Calculated properties

formula & symmetry & case & functional & remark & result & expt. \\
\hline
Rb$_{12}$AgU$_5$Br$_{36}$ & No. 2 & - & r²SCAN+U & - & mass density 4.29 g cm⁻³; energy relative to competing phases 11 meV/atom & - \\
Ru$_{15}$Os$_{16}$IrSi$_{32}$ & No. 229 & - & r2SCAN & - & mass density 11.70 g cm⁻³; energy relative to competing phases 33 meV/atom; cohesive energy 6.44 eV atom⁻¹; DOS at the Fermi level 0.12 per eV per atom & - \\
Hf$_2$Ta$_4$Rh$_5$Ir$_2$Sb$_7$ & No. 1 & (11-1) slab & r2SCAN & may be polar & E$_{surf}$ 1.81 J m-2 & - \\
IrCu17P9 & I-4m2 & - & r2SCAN & - & heat of formation -0.13 eV atom⁻¹ & - \\
Ba6Y6RhPd24Zn8 & R3m & - & r2SCAN & - & mean atomic volume 20.1 Å³ per atom & - \\
Ba$_3$MgNb$_{32}$O$_{56}$ & No. 6 & - & r2SCAN & - & heat of formation -2.74 eV atom⁻¹ & - \\
Aurivillius-phase calcium bismuth tantalate & No. 36 & - & r2SCAN & - & mean atomic volume 13.4 Å³ per atom & volume = 13.21 Å³/atom (diffraction) \\
Hg$_2$SiSe$_4$ & No. 82 & - & HSE06 & - & calculated electronic band gap 1.60 eV & - \\
Hg$_2$(BF$_4$)F$_3$ & No. 148 & - & HSE06+D3 & - & calculated electronic band gap 3.64 eV & - \\
CaCu$_4$Zn$_5$In$_2$ & No. 127 & (100) slab & r2SCAN & - & WF 3.70 eV & - \\
BeSiAs$_2$ & No. 26 & - & an optimally tuned hybrid (PBE-based) & - & optimally tuned short-range exact-exchange fraction 27.3 %; mean-square spread of the Wannier orbital chosen for optimal tuning 3.06 Å² & - \\
skutterudite Sn$_3$Ir$_2$Se$_3$ & - & (10-11) slab & r²SCAN+rVV10 & may be polar & E$_{surf}$ 1.14 J m-2 & - \\
V$_3$Re$_2$Os$_2$Al & No. 139 & - & r2SCAN & - & heat of formation -0.47 eV atom⁻¹ & - \\
Ti$_7$Sn$_{16}$TeO$_{48}$ & No. 69 & - & HSE06 & - & heat of formation -2.04 eV atom⁻¹ & - \\
VRhGa2 & P4/nmm & (001) surface & the study of adsorption in HSE06+D4 (starting from r²SCAN's structures) & - & energy change on hydrogen adsorption using the HSE06 hybrid functional with Grimme's D4 dispersion -0.43 eV & - \\
Ba$_2$AlNbO$_6$ (barium aluminum niobate) & No. 186 & - & HSE06 & - & calculated electronic band gap 4.35 eV & - \\
Hf$_2$TiSn$_2$C$_2$ & No. 166 & - & r2SCAN & - & heat of formation -0.66 eV atom⁻¹ & - \\
Co$_{15}$Au$_5$N$_4$ & No. 164 & - & r2SCAN & - & heat of formation 0.07 eV atom⁻¹ & - \\
TiGaAl2 & I4/mmm & (112) surface, slab: large & the study of adsorption in BEEF-vdW (on RPBE's structures) & - & σ$_{BEEF}$-vdW(ΔE$_{ads}$(H)) 0.07 eV; σ$_{BEEF}$-vdW(ΔE$_{ads}$(N)) 0.35 eV; BEEF-vdW ensemble standard deviation of E$_{ads}$(H) − E$_{ads}$(N) 0.30 eV & - \\
CuIr$_{15}$O$_{36}$ & No. 10 & - & r2SCAN & - & mean atomic volume 11.0 Å³ per atom & - \\
MnSc$_2$Mo$_2$O$_{12}$ & No. 60 & (100) slab & r2SCAN & - & E$_{surf}$ 0.39 J m-2 & - \\
Pd$_3$In$_7$ & No. 229 & - & r2SCAN & - & heat of formation -0.46 eV atom⁻¹ & formation enthalpy = -430 kJ/mol (at 300 K, by direct drop calorimetry) \\
SrAs2O6 & P63/mcm & (20-23) surface & r2SCAN & - & E$_{surf}$ 0.82 J m-2 & - \\
Heusler Fe$_2$TiSn & No. 225 & (110) slab & r²SCAN+rVV10 & - & WF 4.54 eV & - \\